{"formula": "tetragonal Th3Si2", "sg": "#127", "xc": "RPBE", "total magnetic moment per atom [μ_B/atom]": 0.00}
{"formula": "orthorhombic lithium metagermanate", "sg": "#36", "measured": "static permittivity 9.5", "xc": "BLYP", "static k value": 7.2}
{"formula": "xenotime terbium orthophosphate", "xc": "rev-vdW-DF2", "elastic tensor component C33 [GPa]": 360, "elastic tensor component C44 [GPa]": 71.5, "elastic tensor component C66 [GPa]": 15.6}
{"formula": "GdC2", "sg": "I4/mmm", "measured": "formation enthalpy -0.3496 eV/atom (298 K, solid-state galvanic cell)", "xc": "vdW-DF2", "formation energy [eV/atom]": -0.39}
{"formula": "B1 rubidium chloride", "measured": "zone-centre TO phonon 117 cm⁻¹", "xc": "PBE+D3", "zone-center TO phonon frequency [cm-1]": 115}
{"formula": "scheelite-type NaIO4", "sg": "I41/a", "measured": "formation enthalpy -429.28 kJ/mol (298 K)", "xc": "B3LYP", "formation energy [eV/atom]": -0.54}
{"formula": "orthorhombic strontium azide", "sg": "#70", "xc": "RPBE", "remark": "of the electrons alone, at long wavelengths", "refractive index": 1.65, "linear birefringence": 0.375}
{"formula": "α-lanthanum(III) sulfide", "measured": "formation enthalpy -1184 kJ/mol", "xc": "LAK", "formation energy [eV/atom]": -2.50}
{"formula": "AlTi2N MAX phase", "xc": "DFT-LDA", "elastic tensor component C33 [GPa]": 312, "elastic tensor component C44 [GPa]": 139, "elastic tensor component C66 [GPa]": 132}
{"formula": "2D layered perovskite cesium antimony iodide", "measured": "a = 8.46, c = 10.398 Å (X-ray diffraction)", "xc": "vdW-DF3-opt2", "cell parameter a [Å]": 8.351, "length of lattice vector c [Å]": 10.333}
{"formula": "hcp Tm", "sg": "P63/mmc", "measured": "longitudinal speed of sound 3.02 km/s, transverse speed of sound 1.809 km/s (293 K), Debye temperature 200 K (compiled low-temperature limit)", "xc": "optB86b-vdW", "sound velocity, longitudinal [km/s]": 3.08, "transverse sound velocity vt [km/s]": 1.83, "ΘD [K]": 195}
{"formula": "rhombohedral AgAsSe2", "sg": "#166", "measured": "a = 3.915, c = 20.376 Å (diffraction)", "xc": "optB88-vdW", "cell parameter a [Å]": 3.933, "length of lattice vector c [Å]": 19.623}
{"formula": "scheelite-type calcium molybdate", "sg": "#88", "measured": "volume 12.98 Å³/atom (diffraction)", "xc": "DFT-LDA", "cell volume per atom [Å³/atom]": 12.2}
{"formula": "tetragonal Mg3SrSiN4", "sg": "#88", "measured": "a = 11.495, c = 13.512 Å (293 K, diffraction)", "xc": "revPBE", "cell parameter a [Å]": 11.696, "length of lattice vector c [Å]": 13.727}
{"formula": "rocksalt yttrium mononitride", "case": "on the r2SCAN structure", "measured": "smallest direct gap 1.45 eV (powder, optical absorption edge)", "xc": "HSE", "calculated min. direct gap [eV]": 1.56}
{"formula": "Heusler MnRu2Si", "sg": "#225", "xc": "AM05", "cell volume per atom [Å³/atom]": 12.4}